DFT (PBE) predicts that ordered Sn0.25Si0.75 in P3m1 has a mean atomic volume of 23.9 Å³/atom.
In the lab, unstrained CdS (P63mc) shows a volume of 25.12 Å³/atom (diffraction). DFT (PBE) gives wurtzite CdS in P63mc (+0.8% biaxial strain in the (0001) plane) a mean atomic volume of 26.3 Å³/atom.
MACE-MPA-0 (machine-learned potential) predicts that Hg2SbBr in P3m1 has a mean atomic volume of 32.3 Å³/atom.
DFT (PBEsol) predicts that KLaTi2O6 in Amm2 (+1% uniaxial strain along [100]) has a mean atomic volume of 11.8 Å³/atom.
rigid-ion Morse (force field) gives ordered Mg0.6Zn0.4O in R-3m (-3% uniaxial strain along [1-100]) a mean atomic volume of 9.2 Å³/atom.
DFT (r2SCAN) gives Pt2CuAl in P4/mmm a mean atomic volume of 13.8 Å³/atom.
In experiments on unstrained InS (Pnnm), the volume is 23.29 Å³/atom (diffraction). MACE-MPA-0 (machine-learned potential) gives InS in Pnnm (+1.2% biaxial strain in the (100) plane) (remark: doubtful: it relaxed to a cell whose proportions differ from the given one's by over 8%) a mean atomic volume of 25.0 Å³/atom.
MACE-MPA-0 (machine-learned potential) gives Fe3Co2Pt in P4/mmm (-0.75% biaxial strain in the (001) plane) a mean atomic volume of 12.5 Å³/atom.
DFT (PBEsol) predicts that K4ZnHgCl8 in Pm has a mean atomic volume of 29.5 Å³/atom.
In experiments on ZnS (P63mc), the volume is 19.81 Å³/atom (diffraction). DFT (PBE) predicts that wurtzite ZnS has a mean atomic volume of 20.2 Å³/atom.
PET-MAD-S 1.6 (machine-learned potential) predicts that CoAg4Al7 in P2/m (at 4 GPa) has a mean atomic volume of 15.8 Å³/atom.
PET-OMAD-S (machine-learned potential) gives InAl2Sb3 in I-4m2 a mean atomic volume of 30.8 Å³/atom.
SevenNet-l3i5 (machine-learned potential) predicts that ZnMn4O8 in R-3m has a mean atomic volume of 12.0 Å³/atom.
GFN1-xTB (tight binding) predicts that InGa3Al2P6 in Cm has a mean atomic volume of 22.5 Å³/atom.
PET-OMAD-S (machine-learned potential) gives ordered Ge0.125Si0.875 in Cm a mean atomic volume of 20.3 Å³/atom.
DFT (PBE) predicts that Cu4In3Sn in Pmm2 (+1% uniaxial strain along [100]) has a mean atomic volume of 18.5 Å³/atom.
SevenNet-l3i5 (machine-learned potential) predicts that LaLuF6 in P2/m has a mean atomic volume of 15.9 Å³/atom.
DFT (LDA) predicts that Mn3Fe3Cd2 in P-6m2 has a mean atomic volume of 12.5 Å³/atom.
PBEsol+D3 predicts that ordered HgS0.5Se0.5 in P-4m2 (+0.5% biaxial strain in the (001) plane) has a mean atomic volume of 25.9 Å³/atom.
DFT (PBEsol) gives Tl3I2Br in P-6m2 a mean atomic volume of 38.7 Å³/atom.
GFN1-xTB (tight binding) gives Sn2GeSi5 in R3m (-1% biaxial strain in the (100) plane) a mean atomic volume of 24.3 Å³/atom.
PET-MAD-S 1.6 (machine-learned potential) predicts that ordered Sn0.125Si0.875 in P-43m has a mean atomic volume of 21.8 Å³/atom.
PET-OMAD-S (machine-learned potential) gives Y2In2AlN5 in R-3m (+3% biaxial strain in the (0001) plane) a mean atomic volume of 12.9 Å³/atom.
rev-vdW-DF2 predicts that TaMoSe4 in P2/m has a mean atomic volume of 21.0 Å³/atom.